First-principles data

Q: What does DFT (PBE) give for the (001) surface of GeSiO4 in P-421m (16.7 Å film)?
A: The IP is 6.34 eV.

Task: estimate the SCAN result for an atomically thin sheet of Bi2Sb2Se3Te3 (remark: doubtful).
Answer: IP 5.79 eV

When SnO2 (rutile, P42/mnm) is measured, the ionisation energy is 8.5 eV.
Task: estimate the HSE06@PBE result for the (001) facet of columbite-type tin dioxide (7.9 Å film).
Answer: IP 8.54 eV

Q: What does DFT (PBEsol) give for the (10-10) facet of Sn3SeTe2 in #164 (11.4 Å film)?
A: The IP is 4.34 eV.

Task: estimate the DFT (PBEsol) result for the (001) facet of tetragonal copper(I) sulfide (13.0 Å film).
Answer: IP 4.57 eV

Task: estimate the HSE06 hybrid DFT result for a (110) surface slab of mercury selenide (HgSe) (about 9 Å thick, with Te for the outermost Se).
Answer: IP 5.22 eV

Q: What does HSE06@PBE give for an atomically thin sheet of ZrHf2Se6 in #12 (2 layers)?
A: The IP is 5.87 eV.

Q: What does PBE+D3(BJ) give for the (0001) facet of α-quartz germania (9.5 Å film)?
A: The IP is 8.14 eV.

Task: estimate the HSE06@PBE result for the (10-10) surface of Cd3MgZn2O6 in P31m (5.1 Å film).
Answer: IP 7.11 eV

Experimentally, ZnTe (F-43m) has an ionisation energy of 5.79 eV.
Task: estimate the PBE+D4 result for the (10-10) facet of wurtzite zinc telluride (3.7 Å film).
Answer: IP 5.29 eV

Task: estimate the PBEsol+D3 result for the (10-10) facet of AlInO3 in #194 (5.6 Å film).
Answer: IP 6.15 eV

Task: estimate the HSE06 hybrid DFT result for an atomically thin sheet of Bi2Te2Se (remark: doubtful).
Answer: IP 6.34 eV

Task: estimate the DFT (PBEsol) result for a cadmium-on-aluminum substitution in a sheet of aluminum monosulfide (AlS) (1 in 18) (remark: doubtful).
Answer: IP 6.12 eV

Experiment gives InSb (F-43m) an ionisation energy of 4.8 eV (sum of gap and electron affinity).
Q: What does DFT (PBE) give for the (10-10) facet of wurtzite indium antimonide (12.1 Å film)?
A: The IP is 4.55 eV.

Q: What does PBE+rVV10L give for an atomically thin sheet of CdI2-type hafnium disulfide (3 layers)?
A: The IP is 6.37 eV.

Q: What does rev-vdW-DF2 give for a sheet of HfZrSn2S8 in Pm (2 layers)?
A: The IP is 6.82 eV.